rVV10 predicts that NpP [Pm-3m] has a magnetization M of 1.95 μ_B/atom.
r²SCAN+rVV10 predicts that orthorhombic InB$_3$N$_2$Sb$_2$ [No. 25] has a formation enthalpy of 0.84 eV per atom.
When Ru (P63/mmc) is measured, the volume is 13.57 Å³/atom (diffraction). GFN1-xTB (tight binding) predicts that Ru [Fm-3m] has a volume of 14.1 Å³/atom.
SevenNet-l3i5 (machine-learned potential) gives full-Heusler Co$_2$FeGe ((110) in-plane biaxial strain of -3%, no out-of-plane cell relaxation) an energy relative to the unstrained structure of 29.75 meV atom⁻¹ and a mean in-plane stress σ$_∥$ (positive = tensile) of -14.56 GPa.
TM predicts that Y3SiC [Pm-3m] has a density of states within about 0.2 eV of the Fermi energy of 0.428 states/eV per atom.
HSE gives BeGePSb [Cc] a calculated minimum direct energy gap of 1.161 eV, a direction-averaged hole mass m$_h$ (harmonic mean) of 0.184 m₀, a Voigt–Reuss–Hill shear modulus of 55.15 GPa, a VRH-averaged elastic modulus E of 132.5 GPa, an isotropic Poisson ratio (VRH) of 0.201 and an aggregate compressional wave velocity V$_P$ of 5.627 km s⁻¹.
In the lab, unstrained IrNb3 (Pm-3n) shows a volume of 16.89 Å³/atom (diffraction). MACE-MPA-0 (machine-learned potential) predicts that cubic IrNb$_3$ [No. 223] (+2.4% isotropic strain within the (111) plane) has a volume of 17.8 Å³/atom.
HSE gives trigonal NiCoIr$_2$Si$_2$ [No. 156] a density of states within about 0.4 eV of the Fermi energy of 0.379 states/eV per atom.
r²SCAN predicts that trigonal MoTaSi$_3$C$_5$ [No. 156] has a volume of 11.6 Å³/atom.
r²SCAN gives BaMn2NP [Cmcm] (at 10 GPa) (remark: not the ground state; doubtful) a volume of 15.1 Å³/atom.
r²SCAN gives rhombohedral Ga$_2$Al$_2$BP$_5$ [No. 160] (R3m site ordering, fraction of unlike pairs = 0%) a volume of 18.7 Å³/atom.
GGA-PBEsol gives tetragonal Sn$_2$Ag$_3$Ni$_3$ [No. 99] (-3.6% isotropic strain within the (001) plane) a volume of 15.0 Å³/atom.